In the lab, ZnS (F-43m) shows a formation enthalpy of -206.1 kJ/mol, or -1.068 eV/atom. Calculations on 15R-zinc sulphide [R3m] with r2SCAN (remark: doubtful: it includes the strain energy of another functional's geometry) yield a formation energy per atom of -0.98 eV per atom.